Calculated properties

orthorhombic ordered Sn0.25Si0.75C [#25] / r2SCAN+D3(BJ) / me* 0.29 m0
cubic HgF2 [#225] / GGA-PBE / bulk elastic modulus 86 GPa; vs experiment: bulk modulus = 94.4 GPa (powder, high-pressure X-ray diffraction)
tetragonal ordered TlIn0.5Ga0.5Se2 [#121] / GW (G0W0@PBE) / theoretical lowest direct band-gap energy E_dir 1.364 eV
tetragonal Ga4NPAs2 [#82] / r²SCAN / mean atomic volume 18.7 Å3/atom
A15 AuTa3 [#223] / GGA-PBEsol / electronic density of states near the Fermi level (within about 0.2 eV) 1.458 states/eV per atom
monoclinic TaAl2SbO8 [#8] / GGA-PBEsol / formation energy per atom -2.51 eV atom⁻¹
Sn3SiO8 [Immm], +1.5% biaxial strain in the (001) plane / revPBE / hole conductivity effective mass (directional harmonic mean) 1.484 m0
trigonal PbSi11 [#156] / r²SCAN / theoretical Eg 0.00 eV